Calculated properties

[GGA-PBE] WOsFeB₂ (tungsten osmium iron boride) (space group Pnnm): magnetic moment = 0.00 μB per atom
[GGA-PBEsol] Pb2NbTiO6 (space group P4mm): formation energy = -2.26 eV per atom
[r²SCAN] TiReS4 (space group P-6m2): density of states within about 0.2 eV of the Fermi level = 0.671 states/eV per atom
[revPBE] Ta₂CS (space group Amm2), +0.8% (001) biaxial strain (remark: doubtful: the average over energy may be far from the value at the Fermi level itself, and can even change the other way): density of states within about 0.4 eV of the Fermi level = 0.327 states/eV per atom
[PET-OMat-S (machine-learned potential)] ordered Mg₀.₈₇₅Zn₀.₁₂₅Se₀.₇₅Te₀.₂₅ (space group Amm2): bulk modulus = 42 GPa
[LAK] ordered Mo₀.₅W₀.₅N (space group Imm2): computed band gap = 0.00 eV
[GGA-PBEsol] trimolybdenum phosphide (space group I4̄2m), -1.6% uniaxial strain parallel to [100]: computed band gap = 0.00 eV; vs experiment: unstrained Mo3P (I-42m): band gap 0 eV (a metal, no gap)
[GGA-PBEsol] Mg₂Ge₂N₃Cl₃ (space group R3), +3.6% equibiaxial strain in (101̄0), other strain components zero: computed smallest direct gap = 1.623 eV
[MACE-MPA-0 (machine-learned potential)] Co₃Pd intermetallic (space group C2/m), -1.5% (001) biaxial strain: energy relative to the unstrained cell = 6.497 meV/atom, mean in-plane stress, positive in tension = -5.907 GPa
[GGA-PBE] AuZn₂Sn₂ intermetallic (space group Ccc2): lattice constant a = 6.085 Å, lattice constant b = 11.90 Å, lattice constant c = 6.097 Å, density = 8.506 g/cm³, mean distance to the nearest neighbour = 2.742 Å, shortest distance from Au to its first shell of neighbours = 2.706 Å
[PET-OMat-S (machine-learned potential)] zinc telluride (space group F4̄3m), +0.8% (001) biaxial strain: volume = 29.7 Å³ per atom; vs experiment: unstrained ZnTe (F-43m): volume 28.22 Å³/atom (diffraction)
[GGA-PBEsol] SnHfZrPb₃O₉ (space group Pm), -0.5% uniaxial strain parallel to [100] (remark: doubtful): electron effective mass = 0.36 electron masses
[GGA-PBE] CoNi2Si6 (space group I4/mmm), +4.5% shear strain between [001] and [100]: density of states within about 0.2 eV of the Fermi level = 0.178 states/eV per atom, energy relative to the unstrained cell = 8.229 meV/atom, shear stress = 4.503 GPa
[rigid-ion Morse (force field)] LiCrTiO4 (space group Imma), +0.8% biaxial strain in the (010) plane: volume = 10.7 Å³ per atom
[r²SCAN] Cs₃TaO₈ (cesium tantalum oxide) (space group I4̄2m), +3% (110) biaxial strain: lattice constant a = 7.463 Å, lattice constant c = 8.538 Å, density = 4.950 g/cm³, mean distance to the nearest neighbour = 1.928 Å, shortest distance from Ta to its first shell of neighbours = 2.010 Å, longest distance from Ta to its first shell of neighbours = 2.071 Å; vs experiment: unstrained Cs3TaO8 (I-42m): a = 7.394 Å (powder X-ray diffraction)
[GGA-PBE] YScAlN₃ (yttrium scandium aluminum nitride) (space group C2/m), +2.4% uniaxial strain parallel to [001]: volume = 11.8 Å³ per atom
[MACE-MPA-0 (machine-learned potential)] α-silicon nitride, +1% equibiaxial strain in (112̄0), other strain components zero: energy relative to the unstrained cell = 3.525 meV/atom, mean in-plane stress, positive in tension = 5.190 GPa
[GGA-PBE] Zn₃STe₂ (space group C222), -2.4% (001) biaxial strain: hole mass (harmonic mean over directions) = 0.231 m_e, energy relative to the unstrained cell = 6.651 meV/atom, mean in-plane stress, positive in tension = -1.685 GPa
[GGA-PBE] ordered Zr₀.₅Ti₀.₅SnS₄, freestanding sheet: computed smallest direct gap = 0.172 eV
[GGA-PBE] TaSbO5 (space group Pm) (remark: doubtful): electron effective mass = 0.50 electron masses
[GGA-PBE] Mg₄As₂S (space group P6̄m2), P6̄m2-ordered, unlike-pair fraction 50%: density of states within about 0.4 eV of the Fermi level = 0.247 states/eV per atom, energy relative to the P-6m2 order with 100% unlike pairs = 106.8 meV/atom
[PET-OMat-S (machine-learned potential)] Hf₃Nb₂N₅ (hafnium niobium nitride) (space group R3̄m): formation energy = -1.46 eV per atom
[GGA-PBEsol] Cs₂PbO₃ (cesium lead oxide) (space group Cmc2₁): longest distance from Cs to its first shell of neighbours = 3.251 Å
[AM05] KLiTe2 (space group P63/mmc), at 6 GPa (remark: without LO-TO splitting): highest zone-center phonon = 260 cm⁻¹
[GGA-PBEsol] LiFe₆Ga₄ intermetallic (space group R3̄m), -4.5% equibiaxial strain in (0001), other strain components zero (remark: doubtful): energy relative to the unstrained cell = 77.31 meV/atom
[GGA-PBEsol] Mo₄Ti₈CN₃ (space group P3̄m1): density of states within about 0.4 eV of the Fermi level = 0.874 states/eV per atom
[BLYP] K3As5O9 (space group P31m): electron effective mass = 0.67 electron masses
[GGA-PBEsol] Pt₃Cu₄Al₅ intermetallic (space group Cmm2): volume = 14.0 Å³ per atom
[GGA-PBEsol] Cs₄TiSnCl₁₂ (cesium titanium tin chloride) (space group P4/mmm), under 2 GPa pressure: lattice constant a = 6.987 Å, lattice constant c = 9.852 Å, density = 3.879 g/cm³, mean distance to the nearest neighbour = 2.627 Å, shortest distance from Cs to its first shell of neighbours = 3.474 Å, longest distance from Cs to its first shell of neighbours = 3.506 Å
[SCAN] ordered MoS₁.₅Se₀.₅, freestanding sheet, uniaxially strained by +1.5% along a shortest lattice vector, transverse dimensions unchanged (remark: doubtful): ionization energy = 5.73 eV
[GGA-PBE] EuPd₂Ge₂ (europium palladium germanide) (space group P4/nmm) (remark: doubtful): density of states within about 0.2 eV of the Fermi level = 1.081 states/eV per atom, spin polarisation near the Fermi level = 55.29 %
[PET-OMat-S (machine-learned potential)] Sr2MnCoO6 (space group P4/mmm), -1.5% biaxial strain in the (110) plane: volume = 11.4 Å³ per atom